compound; symmetry; case; method; remark; result; experiment
LuOH; No. 166; -; AM05; -; elastic-constant Debye temperature T_D 381.9 K; -
MgScPt; No. 107; -; HSE06; without LO-TO splitting; maximum zone-center phonon frequency (no LO-TO splitting) 342 cm⁻¹; -
K2HgSe; No. 225; -; r2SCAN; -; wavenumber of the lowest-lying optical phonon at the Brillouin zone centre (negative if imaginary) 50.67 cm⁻¹; -
AlB2-type vanadium diboride; No. 191; -; PBEsol+DMFT; -; "max. long-lived d moment (PM state) 0.109 Bohr magnetons; largest equal-time local magnetic moment of any d shell 1.762 Bohr magnetons; quasiparticle mass renormalization 1.183"; -
AgAu2Cu5; No. 65; -; PBEsol; -; "v_L (polycrystal) 4.239 km s⁻¹; polycrystalline transverse sound velocity 1.954 km s⁻¹; elastic-constant Debye temperature T_D 275.3 K"; -
SnP3; Pmm2; -; PBEsol; without LO-TO splitting; maximum zone-center phonon frequency (no LO-TO splitting) 331 cm⁻¹; -
Al3Cu2; I4/mmm; at 4 GPa; MS-PBEl; -; calculated energy gap 0.0 eV; -
HfFePt2; No. 123; -; PBEsol; doubtful: it relaxed to a cell whose proportions differ from the given one's by over 8%; magnetic moment 0.5 μB/atom; -
AgMg2AlO4; No. 121; -; PET-OMat-S (machine-learned potential); without LO-TO splitting; maximum zone-center phonon frequency (no LO-TO splitting) 708 cm⁻¹; -
Ni2AgGa; I4/mmm; -; HSE03+SOC; -; volume per atom 13 Å³ per atom; -
HfMnAuRh; F-43m; -; r2SCAN; -; "density 13.11 g/cc; mean nearest-neighbour distance 2.799 Å; a-axis length 6.464 Å; mean Au-site bond distance (CN = 8) 2.799 Å"; -
RuPt2CuAl2; P-4m2; -; PBEsol; -; ρ(300 K) 45 micro-ohm cm; -
Co4CuAgAl2; No. 65; +4.5% (001) biaxial strain; PBEsol; -; "density of states within about 0.2 eV of the Fermi energy 1.226 states/eV per atom; spin polarization P close to the Fermi level -74.05 %; max. atomic spin moment m_s 1.201 Bohr magnetons; strain energy per atom 32.40 meV atom⁻¹; average in-plane stress (tensile positive) 9.536 GPa"; -
Cu2GaAlSe4; No. 82; +3.6% shear, axes [110] and [001]; HSE06; -; wavenumber of the lowest-lying optical phonon at the Brillouin zone centre (negative if imaginary) 63.58 cm⁻¹; -
CuScS2; No. 122; +2.25% shear, axes [001] and [110]; SevenNet-0 (machine-learned potential); -; "strain energy per atom 0.758 meV atom⁻¹; τ 0.503 GPa"; -
SiGe; No. 69; 3 GPa; LDA; without LO-TO splitting; maximum zone-center phonon frequency (no LO-TO splitting) 514 cm⁻¹; Si0.5Ge0.5 (diamond-type random alloy, Fd-3m): highest zone-centre phonon 490 cm⁻¹ (film, 300 K, Raman scattering)